DFT results

With MACE-MPA-0 (machine-learned potential), we obtain for Co2 Fe3 Ir1 Rh2 (Fmmm) an atomic volume of 12.9 A^3/atom.
Calculations on Hf2 Si1 (P-62m) with DFT (LDA) yield an atomic volume of 18.1 A^3/atom.
Calculations on C4 Ti2 V1 Zr1 (C2/m) with GFN1-xTB (tight binding) yield a G_Hill of 122.2 GPa, a VRH Young's modulus of 314.5 GPa, a Hill-averaged Poisson ratio of 0.287, a longitudinal wave velocity of the polycrystalline aggregate of 8.217 km s⁻¹, a polycrystalline transverse sound velocity of 4.491 km s⁻¹ and a θ_D from the mean sound velocity of 696.8 K.
With rev-vdW-DF2, we obtain for S2 Te4 Zr3 (P3m1) an atomic volume of 27.4 A^3/atom.
Calculations on Ca2 Ga3 La1 Pd1 Pt2 (Amm2) (under an applied pressure of 9 GPa) with HSE12 yield a density of states N(E) averaged over approximately E_F ± 0.2 eV of 0.387 states/eV per atom.
Calculations on NaBaHgSb (F-43m) with DFT-PBEsol yield a G_Hill of 12.28 GPa, a VRH Young's modulus of 32.34 GPa, a C11 of 49.49 GPa, a C12 of 19.32 GPa and a C44 of 10.70 GPa.
With DFT-PBEsol, we obtain for CeMgPO (R-3m) a density of states N(E) averaged over approximately E_F ± 0.2 eV of 1.640 states/eV per atom, a spin polarization near E_F of 94.44 % and a maximum spin magnetic moment on a single atom of 0.855 μ_B.
With DFT-r2SCAN, we obtain for Cu1 Nb1 O3 (C2/m) an atomic volume of 13.7 A^3/atom. Experimentally, it has a volume of 13.54 Å³/atom (diffraction).
Calculations on Pt1 Rh4 Si2 (R-3m) with AM05 yield a density of states N(E) averaged over approximately E_F ± 0.2 eV of 0.653 states/eV per atom.
Calculations on F1 H1 O1 Sr1 (P63mc) (applied [1-100]–[11-20] shear of +1.5%) with DFT-PBEsol yield a calculated minimum direct band gap of 4.792 eV.
With r2SCAN50, we obtain for Ga7 In1 Se6 Te2 (P3m1) (under an applied pressure of 6 GPa) a calculated band gap E_g of 2.51 eV.
With DFT (LDA), we obtain for Cd1 Co1 F5 (Immm) (NM calculation) a density of states N(E) averaged over approximately E_F ± 0.4 eV of 0.839 states/eV per atom.
Calculations on Cd1 Pb2 Sn1 Te4 (R3m) (under an applied pressure of 1 GPa) with DFT-HSE06 yield an atomic volume of 31.5 A^3/atom.
Calculations on Al1 Mg1 Te4 Tl1 (I-4) with PET-OMAD-S (machine-learned potential) yield a C44 of 17.82 GPa, a Hill-averaged Poisson ratio of 0.280, a longitudinal wave velocity of the polycrystalline aggregate of 2.827 km s⁻¹, a polycrystalline transverse sound velocity of 1.563 km s⁻¹ and a θ_D from the mean sound velocity of 161.6 K.
Calculations on As1 In4 N1 P2 (P3m1) with DFT-PBEsol yield a ΔH_f of -0.01 eV atom⁻¹.
With DFT-HSE06, we obtain for CuFeBr2I2 (P1) an orientationally averaged effective hole mass (harmonic average) of 2.180 m_e and a maximum spin magnetic moment on a single atom of 3.930 μ_B.